With PBEsol, we obtain for the (100) facet of MgLaPt intermetallic in P4/nmm, no. 129 (6.3 Å thick film) a D(E) averaged from about 0.2 eV below to about 0.2 eV above EF of 0.975 states/eV per atom. Calculations on a Sn atom occupying an Al lattice site (Sn_Al) (site 2 of 3) in Al₃In₂P₃As₂ in Imm2, no. 44 (1/15 substitution) with LDA (remark: doubtful: it includes the strain energy of another functional's geometry) yield a substitutional energy of 1.83 eV. Calculations on the (112̄0) facet of Y₂SnC (yttrium tin carbide) in R3̄m, no. 166 (3.6 Å thick film) with SOGGA yield a work function φ of 2.68 eV. With PBEsol, we obtain for the (112̄0) facet of In₅N₂As₂Sb in R3m, no. 160 (4.0 Å thick film) a surface energy of 0.26 J/m2. Calculations on Se substituting for P (site 2 of 2) in In3PSb2 in P3m1 (1 in 6) with r2SCAN yield an a-axis lattice constant of 4.516 Å, a cell length c of 21.99 Å, an average nearest-neighbor distance at the 4-coordinate dopant site of 2.836 Å and a ΔV_atom/V_atom of 1.167 %. Calculations on the (100) surface of V10Co in C2/m (10.4 Å film) with r2SCAN yield a D(E) averaged from about 0.2 eV below to about 0.2 eV above EF of 1.165 states/eV per atom. Calculations on Hf₃RhCu₂Al₃ intermetallic in P31m, no. 157 with HSE06 yield a D(E) averaged from about 0.4 eV below to about 0.4 eV above EF of 0.473 states/eV per atom. Calculations on the (001) facet of La₂Au intermetallic in Pnma, no. 62 (14.1 Å thick film) with r²SCAN+SOC yield a work function φ of 2.54 eV. With PBEsol, we obtain for the (100) facet of CuGe₂As₃ in Imm2, no. 44 (7.9 Å thick film) a work function φ of 4.90 eV. With mBEEF, we obtain for the neutral Sn vacancy (V_Sn) (site 1 of 5) in Sn₅Ge₆Si₅ in P1, no. 1 (32-atom supercell, referenced to the pure elements) (remark: doubtful: it includes the strain energy of another functional's geometry) a ΔEf of 2.69 eV. Calculations on a neutral Co-on-Si antisite defect (Co_Si) (site 1 of 5) in CoNi₄Si₁₀ (cobalt nickel silicide) in C2/m, no. 12 (45-atom supercell, referenced to the pure elements) with MACE-MPA-0 (machine-learned potential) yield a ΔEf of -0.45 eV. With LDA, we obtain for SrZnO₂ (strontium zinc oxide) in P3₁21, no. 152 a volume of 14.5 Å³/atom. In the lab, SrZnO2 (Pnma) shows a volume of 13.90 Å³/atom (diffraction).